Simulation summary

Calculations on TiHfCN (P4/mmm) with PET-OMat-S (machine-learned potential) yield a mean atomic volume of 11.1 Å3/atom.
Calculations on Mn2Sb (dimanganese antimonide) (P4/nmm, no. 129) with DFT (PBEsol) (remark: not the ground state) yield a mean atomic volume of 15.7 Å3/atom. Measurements on Mn2Sb (P4/nmm) find a volume of 18.17 Å³/atom (diffraction).
Calculations on ilmenite-type nickel titanium trioxide with PET-OMat-S (machine-learned potential) (remark: not the ground state) yield a mean atomic volume of 10.4 Å3/atom. When NiTiO3 (R-3) is measured, the volume is 10.11 Å³/atom (diffraction).
Calculations on gamma-titanium monoaluminide (P4/mmm, no. 123) with DFT (r2SCAN) yield a mean atomic volume of 16.1 Å3/atom.
Calculations on InCl (P21/m) with DFT (PBE) yield a mean atomic volume of 31.3 Å3/atom. In experiments on InCl (P213), the volume is 29.56 Å³/atom (diffraction).
With DFT (PBE), we obtain for Pb4HfZrSn2O12 (Amm2, no. 38) a mean atomic volume of 14.6 Å3/atom.
Calculations on Al2GaB3N3As3 (P-62m, no. 189) with PBEsol+D3(BJ) yield a mean atomic volume of 14.8 Å3/atom.
Calculations on rock-salt aluminium arsenide with DFT (PBEsol) yield a mean atomic volume of 18.1 Å3/atom. Measurements on AlAs (F-43m) find a volume of 22.67 Å³/atom (diffraction).
With DFT (r2SCAN), we obtain for ordered CdS0.5Se0.5 (Cm, no. 8) a mean atomic volume of 27.2 Å3/atom.
Calculations on W2MoSi6 (C2/m, no. 12) with DFT (PBE) yield a mean atomic volume of 13.6 Å3/atom.
With SevenNet-l3i5 (machine-learned potential), we obtain for MgCrO4 (magnesium chromate(VI)) (Cmcm, no. 63) a mean atomic volume of 12.7 Å3/atom. Experimentally, MgCrO4 (Cmcm) has a volume of 11.78 Å³/atom (diffraction).
With DFT (LDA), we obtain for La4Mn3Co5Ge4 (R3m, no. 160) a mean atomic volume of 17.6 Å3/atom.
Calculations on CuPt-type In0.5Ga0.5P with DFT (PBEsol) yield a mean atomic volume of 22.7 Å3/atom.
With DFT (PBEsol), we obtain for Cs5Rb6NaO12 (Pmm2, no. 25) a mean atomic volume of 22.9 Å3/atom.
Calculations on PtS2 (P-3m1) with rev-vdW-DF2 yield a mean atomic volume of 18.6 Å3/atom. As measured, it has a volume of 18.26 Å³/atom (diffraction).
Calculations on CoAl3 (R-3m, no. 166) with PET-OMat-S (machine-learned potential) yield a mean atomic volume of 14.4 Å3/atom.
With DFT (r2SCAN), we obtain for Hf6ZrSnO16 (Amm2) a mean atomic volume of 11.1 Å3/atom.
Calculations on beta-platinous iodide (P21/c, no. 14) with DFT (PBEsol) yield a mean atomic volume of 31.7 Å3/atom.
With PBE+rVV10L, we obtain for SrCaHfRuO6 (I-4, no. 82) a mean atomic volume of 12.6 Å3/atom.
With GFN1-xTB (tight binding), we obtain for ordered PbTe0.5Se0.5 (P4/mmm, no. 123) a mean atomic volume of 28.2 Å3/atom.
Calculations on TiTaCN (R3m) with DFT (PBEsol) yield a mean atomic volume of 10.2 Å3/atom.
With DFT (PBEsol), we obtain for InGaAl2Se6 (R3, no. 146) a mean atomic volume of 21.7 Å3/atom.
Calculations on KAgNa2Ti2O6 (C2) with DFT (PBEsol) yield a mean atomic volume of 13.8 Å3/atom.
Calculations on Cd2Ti3O8 (R-3m, no. 166) with DFT (r2SCAN) yield a mean atomic volume of 12.8 Å3/atom.
Calculations on CoAg (P-6m2, no. 187) with CHGNet 0.3.0 (machine-learned potential) yield a mean atomic volume of 14.8 Å3/atom.
With PET-OMAD-S (machine-learned potential), we obtain for BiSb (bismuth antimonide) (R3m, no. 160) a mean atomic volume of 32.3 Å3/atom.
Calculations on RbLi2H3 (P-3m1, no. 164) with DFT (PBE) yield a mean atomic volume of 13.5 Å3/atom.
With MACE-MPA-0 (machine-learned potential), we obtain for Ca2ZrTiO6 (I4/m, no. 87) a mean atomic volume of 12.6 Å3/atom.
With DFT (PBE), we obtain for TiNiGe (Pnma, no. 62) a mean atomic volume of 14.0 Å3/atom.
Calculations on delafossite copper(I) gallium oxide with r²SCAN+D4 yield a mean atomic volume of 10.8 Å3/atom. In the lab, CuGaO2 (R-3m) shows a volume of 11.32 Å³/atom (diffraction).
With DFT (r2SCAN), we obtain for Au8Pb3Ge (P-4m2, no. 115) a mean atomic volume of 21.2 Å3/atom.
Calculations on α-zirconium nitride bromide with r²SCAN+D3(BJ) yield a mean atomic volume of 21.5 Å3/atom. In the lab, it shows a volume of 21.37 Å³/atom (diffraction).